{"formula": "Au8Zn2Sn", "sg": "C2/m, No. 12", "xc": "r2SCAN", "ω_p [eV]": 6.08, "rms Fermi velocity ⟨v_F²⟩^(1/2) [×10⁵ m/s]": 10.2, "product of resistivity and mean free path [×10⁻¹⁶ Ω m²]": 14.2, "ω_p,min [eV]": 5.77, "ħω_p (max) [eV]": 6.24, "product of resistivity and electron mean free path along the most favourable axis [×10⁻¹⁶ Ω m²]": 13.1}
{"formula": "MnNi15Sn4", "sg": "P4/mmm, No. 123", "xc": "r2SCAN", "calculated E_g^SOC [eV]": 0.00}
{"formula": "bismuth(III) selenide (Bi2Se3)", "sg": "C2/m, No. 12", "lab value": "Bi2Se3 (R-3m): hole mass = 0.24 m_e (in the basal plane, magneto-transport)", "xc": "r2SCAN+rVV10", "hole mass 15° off the ab-plane normal [m_e]": 0.61, "hole mass 15° off the a-axis [m_e]": 0.74, "hole effective mass along [010] [m_e]": 0.83}
{"formula": "BaSrCa2", "sg": "Cmcm", "xc": "r2SCAN", "incompressibility [GPa]": 13}
{"formula": "Ir3PtGe4", "sg": "Pm, No. 6", "case": "193Ir Mössbauer spectroscopy", "xc": "r2SCAN", "average isomer shift relative to Ir metal [mm/s]": -0.77}
{"formula": "NbPd2Pt", "sg": "I4/mmm", "xc": "r2SCAN", "N(E_F) including spin-orbit coupling [per eV per atom]": 0.50}
{"formula": "Ta5Mo4Co", "sg": "P4/mmm, No. 123", "xc": "r2SCAN", "ω_p [eV]": 5.24, "rms Fermi velocity ⟨v_F²⟩^(1/2) [×10⁵ m/s]": 5.03, "product of resistivity and mean free path [×10⁻¹⁶ Ω m²]": 10.1, "ω_p,min [eV]": 3.81, "ħω_p (max) [eV]": 5.83, "product of resistivity and electron mean free path along the most favourable axis [×10⁻¹⁶ Ω m²]": 8.28}
{"formula": "kusachiite (copper bismuth oxide)", "xc": "r2SCAN", "per-atom electron population of the occupied O(2p) states": 5.0, "centroid of the occupied O 2p PDOS (E_VBM = 0) [eV]": -3.45}
{"formula": "NbVW", "sg": "Cmme", "xc": "r2SCAN", "color coordinate L*": 82, "CIELAB a*": 1, "CIELAB yellow-blue coordinate b*": 4, "CIELAB chroma C*": 4}
{"formula": "MgGa3", "sg": "I4/mmm, No. 139", "xc": "r2SCAN", "nearest-neighbour spacing d(Ga–Ga) [Å]": 2.89, "Mg–Ga nearest-neighbor distance [Å]": 2.89}
{"formula": "Ba3Al2Si2", "sg": "Immm", "xc": "r2SCAN", "reflectance at 450 nm [%]": 43, "reflectance at 550 nm [%]": 40, "reflectance at 633 nm [%]": 39, "reflectance at 650 nm [%]": 40}
{"formula": "thiospinel CuFeRh4S8", "xc": "HSE06", "calculated electronic band gap [eV]": 1.28}
{"formula": "Ce2RhIr", "sg": "P2_1/m, No. 11", "case": "193Ir Mössbauer spectroscopy", "xc": "r2SCAN", "Ir isomer shift δ (vs. Ir metal) [mm/s]": 3.01}
{"formula": "Rb2CuAs", "sg": "Cmcm, No. 63", "xc": "r2SCAN+rVV10", "valence-band separation E_v1 − E_v2 [eV]": 0.42}
{"formula": "CaLaAsTe", "sg": "R3m", "xc": "r2SCAN+rVV10", "calculated electronic band gap [eV]": 1.04}
{"formula": "Ba5Pd6Ge6", "sg": "Im-3m, No. 229", "xc": "r2SCAN", "reflectance at 450 nm [%]": 40, "reflectance at 550 nm [%]": 44, "reflectance at 633 nm [%]": 41, "reflectance at 650 nm [%]": 40}
{"formula": "SrPd3AgAu", "sg": "P-6m2, No. 187", "xc": "r2SCAN", "resistivity × MFP, worst axis [×10⁻¹⁶ Ω m²]": 21.0}
{"formula": "NiPSe", "sg": "P2_1/c, No. 14", "xc": "r2SCAN", "nickel electric field gradient (V_zz) [×10²¹ V/m²]": 1.58, "asymmetry parameter η of the Ni EFG tensor": 0.38, "magnitude of the Ni quadrupole coupling constant [MHz]": 6.20, "highest pure quadrupole resonance frequency of nickel [MHz]": 3.17, "phosphorus electric field gradient (V_zz) [×10²¹ V/m²]": 7.96, "asymmetry parameter η of the P EFG tensor": 0.28}
{"formula": "K3Hg4F12", "sg": "Im-3, No. 204", "xc": "r2SCAN", "average Bader volume of K [Å3]": 19.7, "average Bader volume of Hg [Å3]": 17.7, "average Bader volume of F [Å3]": 15.7}
{"formula": "Cs3Cu2O4", "sg": "Cmcm, No. 63", "xc": "r2SCAN", "enthalpy of formation [eV per atom]": -1.17}
{"formula": "TiO(IO3)2", "sg": "Cmc2_1, No. 36", "xc": "r2SCAN+rVV10", "electron effective mass along b [m_e]": 0.96, "electron effective mass along the c axis [m_e]": 1.6, "m_e*[100] [m_e]": 1.8}
{"formula": "Ca4GaSi3", "sg": "Pmm2, No. 25", "xc": "r2SCAN", "Ca-3d N(E_F) per eV per Ca atom": 0.21, "Ga-4s N(E_F) per eV per Ga atom": 0.009, "Ga-4p N(E_F) per eV per Ga atom": 0.35, "Si-3p N(E_F) per eV per Si atom": 0.13}
{"formula": "La2Mn3FeSi4", "sg": "P-4m2, No. 115", "xc": "r2SCAN", "resistivity × MFP, worst axis [×10⁻¹⁶ Ω m²]": 61.7, "charge-current spin polarization P_j [%]": -12}
{"formula": "LiV2O2F3", "sg": "Cc, No. 9", "xc": "r2SCAN+U", "splitting between the top valence band and the next same-spin band [eV]": 0.00}